Calculated properties

Task: estimate the MACE-MPA-0 (machine-learned potential) result for SrSc2PbO6 (No. 123) (at 3 GPa).
Answer: mean atomic volume 13.8 Å³/atom

Task: estimate the PBEsol result for BiCuSeO (No. 129) (-2% biaxial strain in the (110) plane).
Answer: out-of-plane strain ε⊥ for the (110) orientation 1.831 %

Q: What does PBEsol give for SiC (No. 194)?
A: The mean atomic volume is 8.3 Å³/atom.
In experiments on SiC (R3m), the volume is 10.36 Å³/atom (diffraction).

Q: What does PBE give for In2GaP3 (No. 44)?
A: The mean atomic volume is 24.7 Å³/atom.

Q: What does PBE give for CuPt-ordered Ga0.5Al0.5As?
A: The electron effective mass is 0.05 m_0.

Q: What does r2SCAN+rVV10 give for SrCaZr2O6 (Cmmm) (remark: without LO-TO splitting)?
A: The top zone-centre optical mode is 775 cm-1.

Q: What does PBE+U give for Zn3B2VO8 (No. 26)?
A: The unit-cell edge length a is 3.164 Å, the unit cell dimension b is 9.530 Å and the length of lattice vector c is 9.408 Å.

Task: estimate the LDA result for CdI2-type ZrSe2.
Answer: compression modulus 36 GPa

Q: What does PBEsol give for PbSnF4 (No. 20) (+2% biaxial strain in the (010) plane)?
A: The total energy per atom referenced to zero strain is 3.354 meV atom⁻¹ and the mean in-plane stress (negative in compression) is 1.581 GPa.

Task: estimate the PBE result for Ca3Y3Sn2 (No. 47).
Answer: mean atomic volume 30.2 Å³/atom

Task: estimate the PBE+D3(BJ) result for Cd4SSeTe2 (Pm) (+0.5% uniaxial strain along [010]) (remark: doubtful: the gap is so narrow that the bands may be crossed or inverted).
Answer: computed Eg^dir 0.112 eV

Q: What does PBEsol give for Ru (-2.4% biaxial strain in the (11-20) plane) (remark: without LO-TO splitting)?
A: The top zone-centre optical mode is 310 cm-1.

Q: What does PBE+D3(BJ) give for InTe (No. 12)?
A: The mean distance d_avg of the 3 nearest atoms from the Te site is 2.922 Å.

Task: estimate the r2SCAN+rVV10 result for W3Mo2CrN6 (No. 12) (+2.4% biaxial strain in the (001) plane, other dimensions held).
Answer: magnetic moment per atom 0.21 μB per atom

Task: estimate the r2SCAN result for ordered Ga0.5Al0.5N (No. 156) (remark: doubtful: it includes the strain energy of another functional's geometry).
Answer: configurational energy relative to the ordered Cm structure containing 50% unlike pairs 3.064 meV atom⁻¹

Q: What does r2SCAN give for InWN2 (No. 194) (remark: doubtful)?
A: The electronic density of states near the Fermi level (within about 0.4 eV) is 0.395 states/eV per atom.

Q: What does PBEsol give for BaMgTe4 (P21/c) (remark: doubtful)?
A: The min. optical phonon freq. at Γ (imag. as negative) is -97.77 cm-1.

Task: estimate the LDA result for TeSeO6 (No. 191) (on the lattice of WSeO6).
Answer: mean nearest-neighbor separation 1.849 Å and mean distance d_avg of the 6 nearest atoms from the Te site 1.893 Å

Task: estimate the PET-OMAD-S (machine-learned potential) result for ordered Sn0.25Si0.75 (No. 156).
Answer: min. optical phonon freq. at Γ (imag. as negative) 62.46 cm-1

Task: estimate the PBEsol result for PbZnO2 (P4/nmm) (+3% biaxial strain in the (001) plane, other dimensions held).
Answer: total energy per atom referenced to zero strain 21.03 meV atom⁻¹ and mean in-plane stress (negative in compression) 6.334 GPa

Task: estimate the HSE06@PBE result for Ag2TaNbO6 (R-3).
Answer: computed Eg^dir 3.517 eV

Task: estimate the r2SCAN+rVV10 result for MgO.
Answer: density 3.648 g/cm^3, mean nearest-neighbor separation 2.093 Å, unit-cell edge length a 4.187 Å and mean distance d_avg of the 4 nearest atoms from the Mg site 2.093 Å
Experiment gives it a density of 3.581 g/cm³ and a = 4.213 Å (face-centred cubic).

Q: What does PET-OMat-S (machine-learned potential) give for Pt3CoNi8 (No. 47)?
A: The compression modulus is 201 GPa.

Task: estimate the PBE result for WSn2 (No. 181).
Answer: mean atomic volume 19.9 Å³/atom

Task: estimate the r2SCAN result for In3P2As (No. 156) (-1% biaxial strain in the (0001) plane).
Answer: mean atomic volume 26.2 Å³/atom

Task: estimate the HSEsol result for NbVO5 (No. 8) (-0.8% biaxial strain in the (001) plane).
Answer: computed Eg^dir 3.490 eV

Q: What does LDA give for VMoO5 (No. 85) (-2.4% biaxial strain in the (001) plane)?
A: The electronic density of states near the Fermi level (within about 0.4 eV) is 0.258 states/eV per atom, the spin polarisation of the electronic states near the Fermi level is 15.36 % and the largest single-site spin moment (m_max) is 0.318 Bohr magnetons.
Experiment gives unstrained VMoO5 (P4/n) an ordered moment of 0.41 μB (for V, 2 K, neutron powder diffraction).

Task: estimate the rigid-ion Morse (force field) result for Mg2SiO4 (No. 164) (-1% uniaxial strain along [0001]) (remark: without LO-TO splitting).
Answer: top zone-centre optical mode 892 cm-1
Experiment gives unstrained Mg2SiO4 (spinel, Fd-3m) a highest zone-centre phonon of 837 cm⁻¹ (powder, micro-Raman).

Task: estimate the PBE result for RuAl2 (I4/mmm) (+1% biaxial strain in the (001) plane, other dimensions held).
Answer: min. optical phonon freq. at Γ (imag. as negative) 235.9 cm-1

Task: estimate the PBEsol result for MnAs4 (No. 2).
Answer: electronic density of states near the Fermi level (within about 0.4 eV) 0.385 states/eV per atom

Task: estimate the MACE-MPA-0 (machine-learned potential) result for Na2AgAl3O6 (No. 12) (C2/m order with 56% unlike pairs).
Answer: E_form -2.40 eV/atom

Q: What does AM05 give for ordered Si2.5Ge0.5N4 (No. 6) (-2.4% biaxial strain in the (100) plane, other dimensions held)?
A: The electron effective mass is 0.77 m_0.